First-principles data

Task: estimate the r2SCAN result for the AuBe5-type Ni5Hf (100) surface (top layer half a layer of Ni, then 2 Ni).
Answer: work function Φ 4.72 eV

Task: estimate the r2SCAN with HSE06 band edges result for the Lu_i defect in monoclinic Y3LuO6 [C2, monoclinic] (under the most favorable growth conditions for the defect) (remark: further charges may be stable).
Answer: E_form at the VBM (q = +3) -8.32 eV, E_form at the VBM (q = +2) -4.35 eV, E_form at the VBM (q = +1) 0.14 eV and E_form at the VBM (q = 0) 4.54 eV

Q: What does r2SCAN+rVV10 with HSE06 band edges give for the H_i defect in tetragonal TmOI [P4/nmm, tetragonal]?
A: The ZPL (h⁺ capture at q = 0) is 2.27 eV and the d_FC (hole capture, initial charge state 0) is 2.40 eV.

Task: estimate the r2SCAN result for rock-salt ScS [Fm-3m].
Answer: atomic volume 17.7 Å³/atom
As measured, it has a volume of 17.23 Å³/atom (diffraction).